DFT (PBEsol) run on tetragonal pentamolybdenum trisilicide finished: volume = 14 Å³/atom [measured: volume 14.17 Å³/atom (diffraction)]
RPBE run on Tb3GeSe2 [Immm], (103) surface finished: adsorption energy of whole N2 in RPBE = -0.22 eV
DFT (PBEsol) run on CoGe2 (cobalt digermanide) [Cmce], compare: mixture finished: volume in PBEsol = 14.01 Å³ per atom, formation energy in PBEsol = -0.236 eV per atom
r2SCAN, against HSE06's band edges run on InAlP2 [P-4m2], Mg on In's site finished: defect's acceptor level, above the valence-band top = 0.07 eV, defect's deepest level, from the nearer band edge = 0.07 eV
DFT-LDA run on Y4Si3 [I-43d], compare: mixture finished: calculated band gap in LDA = 0.00 eV
r2SCAN+rVV10 run on Pr4SbSe3 [Cmmm] finished: density = 6.70 g/cm³, energy above competing phases = 7 meV/atom, states at Fermi level = 0.45 per eV per atom
r2SCAN meta-GGA run on M-type yttrium tantalate finished: volume = 12 Å³/atom [measured: YTaO4 (P2/c): volume 12.21 Å³/atom (diffraction)]
HSE06, as a correction to r2SCAN+rVV10 run on Ba8Ti3Nb4O24(11-20) surface [P3m1] (remark: a learned potential puts a cut that couldn't be used 0.31 J/m² lower) finished: ionisation energy by HSE06 = 7.02 eV, electron affinity by HSE06 = 3.45 eV